Calculated properties

Compound; Space group; Case; Functional; Theoretical bandgap energy [eV]; measured
trigonal Hf₃Zr₂Se₁₀; P-3m1, No. 164; +1% biaxial (0001) strain at constant perpendicular cell length; HSE06@PBE; 1.04; -
trigonal NiPtAsI; P3m1, No. 156; at 6 GPa; GGA-PBE; 0.00; -
SnBiSbTe₄; -; nanosheet, biaxial in-plane strain ε = -1.5%; WC; 0.66; -
cubic Ba₂ZrSnO₆; Fm-3m, No. 225; under uniaxial strain of +1.5% in the [111] direction, other dimensions fixed; GGA-PBE; 3.57; unstrained BaZr0.5Sn0.5O3 (alloy, Pm-3m): band gap 4.2 eV (UV-vis diffuse reflectance at room temperature)